{"compound": "lead selenite (PbSeO₃)", "system": "sheet", "method": "GGA-PBE", "electron affinity [eV]": 5.19}
{"compound": "Pt2Mo-type VNi₂", "system": "ε_[100] = -1%, uniaxial", "method": "rev-vdW-DF2", "calculated band gap [eV]": 0.00}
{"compound": "orthorhombic MgCdHF₃", "space_group": "Cmcm, no. 63", "method": "AM05", "calculated band gap [eV]": 4.18}
{"compound": "trigonal ordered Cd₀.₅Zn₀.₅Se₀.₅Te₀.₅", "space_group": "P3m1, no. 156", "system": "-1% isotropic strain within the (0001) plane", "method": "Stillinger-Weber (force field)", "volume [Å³/atom]": 27.5}
{"compound": "orthorhombic Fe₃Co₃Pt₂", "space_group": "Pmmm, no. 47", "system": "ε_[100] = +2.25%, uniaxial", "method": "GGA-PBEsol", "remark": "doubtful", "mean transverse strain [%]": -0.876}
{"compound": "hexagonal PtAg", "space_group": "P6̄m2, no. 187", "system": "ε_[0001] = +0.75%, uniaxial", "method": "WC", "volume [Å³/atom]": 15.8}
{"compound": "orthorhombic lead tin fluoride (PbSnF₄)", "space_group": "C222₁, no. 20", "system": "optimized from form 1 of C2221", "method": "HSE06@PBE", "calculated band gap [eV]": 4.05, "lab value": "PbSnF4 (fluorite, Fm-3m): band gap = 3.5 eV (quenched to room temperature)"}
{"compound": "tetragonal Pb₂CdF₆", "space_group": "I4/mmm, no. 139", "method": "SevenNet-0 (machine-learned potential)", "lowest optical phonon at the zone centre (negative if imaginary) [cm⁻¹]": -83.18}
{"compound": "TaNbCN", "space_group": "P3m1", "method": "GGA-PBE", "volume [Å³/atom]": 11.2}
{"compound": "monoclinic ordered PbGe₀.₂₅Sn₀.₇₅", "space_group": "P2, no. 3", "method": "revTPSS", "formation energy [eV/atom]": 0.27}
{"compound": "rhombohedral zinc sulfide (ZnS)", "space_group": "R3m, no. 160", "system": "[112̄0], [0001] shear strain component = +4.5%", "method": "PET-MAD-S 1.6 (machine-learned potential)", "energy relative to the unstrained cell [meV/atom]": 3.563, "shear stress [GPa]": 1.307}
{"compound": "SrAl2ZrO6", "space_group": "P4/mmm", "method": "GGA-PBE", "formation energy [eV/atom]": -2.93}
{"compound": "trigonal Cu₂AgSn₂", "space_group": "P3m1, no. 156", "method": "GGA-PBEsol", "density of states within about 0.2 eV of the Fermi level [states/eV per atom]": 0.341}
{"compound": "anatase titanium dioxide", "space_group": "I4₁/amd, no. 141", "method": "r²SCAN", "hole mass (harmonic mean over directions) [m_e]": 1.488, "lab value": "hole mass = 0.8 m_e (anatase)"}
{"compound": "orthorhombic NaYZr₂O₆", "space_group": "Amm2, no. 38", "system": "under 6 GPa pressure", "method": "HSE06@PBE", "calculated band gap [eV]": 4.99}
{"compound": "rhombohedral Li₃Fe₃NbO₈", "space_group": "R3̄m, no. 166", "method": "r²SCAN", "net magnetic moment [μB/atom]": 0.93}
{"compound": "WTe2", "system": "sheet", "method": "SCAN", "remark": "without LO-TO splitting", "highest zone-center phonon frequency [cm-1]": 252}
{"compound": "NaMg14Nb", "space_group": "P-6m2", "method": "GGA-PBEsol", "volume [Å³/atom]": 22.1}
{"compound": "tetragonal TiNbC₂", "space_group": "P4/mmm, no. 123", "system": "under 4.5 GPa pressure", "method": "GGA-PBE", "lowest optical phonon at the zone centre (negative if imaginary) [cm⁻¹]": 261.6}
{"compound": "orthorhombic Ti₃VSi₈", "space_group": "Amm2, no. 38", "system": "-2.4% isotropic strain within the (001) plane", "method": "SCAN", "density of states within about 0.4 eV of the Fermi level [states/eV per atom]": 0.331}
{"compound": "orthorhombic CoPt₂Ni₂", "space_group": "Imm2, no. 44", "method": "LDA", "net magnetic moment [μB/atom]": 0.72}
{"compound": "Ag2CuSn", "space_group": "Pm", "method": "GGA-PBE", "density of states within about 0.2 eV of the Fermi level [states/eV per atom]": 0.276}
{"compound": "Ti₂InN MAX phase", "system": "ε_[0001] = +1.5%, uniaxial", "method": "GGA-PBEsol", "density of states within about 0.2 eV of the Fermi level [states/eV per atom]": 0.510}
{"compound": "tetragonal ordered Al₀.₇₅In₀.₂₅", "space_group": "I4/mmm, no. 139", "method": "PET-OMat-S (machine-learned potential)", "lowest optical phonon at the zone centre (negative if imaginary) [cm⁻¹]": 121.0}
{"compound": "cubic ordered Mg₀.₇₅Cd₀.₂₅O", "space_group": "Pm3̄m, no. 221", "system": "-0.5% isotropic strain within the (111) plane", "method": "AM05", "remark": "doubtful", "hole mass (harmonic mean over directions) [m_e]": 0.722}
{"compound": "silver (Ag)", "method": "r²SCAN", "bulk modulus [GPa]": 105, "lab value": "bulk modulus = 103.6 GPa (fcc, 298 K)"}
{"compound": "Ca2ZrHfO6", "space_group": "P4/mmm", "method": "PBE0", "calculated smallest direct gap [eV]": 5.863}
{"compound": "trigonal ordered In₀.₃₇₅Ga₀.₅Al₀.₁₂₅S", "space_group": "P3m1, no. 156", "method": "PBE+D3(BJ)", "volume [Å³/atom]": 23.1}
{"compound": "monoclinic manganese metavanadate (MnV₂O₆)", "space_group": "C2/m, no. 12", "system": "under 12 GPa pressure", "method": "LDA", "volume [Å³/atom]": 9.5}
{"compound": "trigonal ordered MoSe₁.₅Te₀.₅", "space_group": "P3m1, no. 156", "method": "r²SCAN", "calculated smallest direct gap [eV]": 1.160, "lab value": "MoSe1.5Te0.5 (alloy, P63/mmc): optical gap = 1.42 eV (1 layer, photoluminescence peak)"}
{"compound": "Ta3W2Ru5", "space_group": "P2/m", "system": "at 8 GPa", "method": "GGA-PBE", "volume [Å³/atom]": 15.2}
{"compound": "orthorhombic SrLaCuO₄", "space_group": "Cmmm, no. 65", "method": "MACE-MPA-0 (machine-learned potential)", "energy relative to the I4mm order [meV/atom]": 0.086}